Calculated properties

## dibarium nitride (10-11) surface in R-3m, 16.8 Å thick film
GGA-PBEsol results
calculated electronic band gap: 0.00 eV
observed: bulk Ba2N (R-3m): band gap 0 eV (metallic, no gap)

## Sr2MgAu3Ga4 in P-4m2, neutral Au monovacancy (5-fold site), supercell size: 30 atoms
GGA-PBEsol results
density of electronic states g(E) within roughly 0.4 eV on either side of the Fermi level: 0.482 states/eV per atom

## MnPt7 in I4/mmm, neutral Pt monovacancy (site 1 of 3), supercell size: 32 atoms
GGA-PBEsol results
remark: doubtful
net spin magnetisation per cell: 0.229 μB

## Co4Cu in I4/m, (100) surface, 8.2 Å film
r2SCAN+rVV10 results
remark: doubtful: it includes the strain energy of another functional's geometry
specific surface energy: 2.82 J/m2

## LaCo3Ga2 in P6/mmm
HSE results
density of electronic states g(E) within roughly 0.4 eV on either side of the Fermi level: 0.414 states/eV per atom
spin polarisation near the Fermi level: -18.81 %
maximum atom-resolved spin moment: 1.950 μB

## CaCuO2 in P4/mmm
BEEF-vdW results
density of electronic states g(E) within roughly 0.4 eV on either side of the Fermi level: 0.206 states/eV per atom

## GeTaO3 in C2
MACE-MPA-0 (machine-learned potential) results
volume: 16.6 Å^3/atom

## Ag2Cu3Al8 in Cmmm
MACE-MPA-0 (machine-learned potential) results
Voigt–Reuss–Hill shear modulus: 25.39 GPa
aggregate Young's modulus Y (VRH): 69.40 GPa
νH: 0.367
longitudinal sound velocity vl (polycrystalline): 5.035 km/s
transverse acoustic velocity vT in polycrystalline form: 2.308 km/s
Debye temperature derived from elastic moduli: 303.1 K

## NdBi2O4I in P4/mmm
r²SCAN results
total magnetic moment per atom: 0.38 Bohr magnetons per atom

## ordered Mg0.5Cd0.25Zn0.25Te (11-20) surface in R3m, 9.0 Å thick film
GGA-PBEsol results
ionization energy: 5.56 eV

## La2CoSi in R3m
HSE results
density of electronic states g(E) within roughly 0.2 eV on either side of the Fermi level: 0.749 states/eV per atom
Fermi-surface average of vF: 3.102 10⁵ m/s

## ordered In0.4Ga0.6As0.6Sb0.4 (010) surface in Cm, 6.4 Å thick film
r²SCAN results
specific surface energy: 0.57 J/m2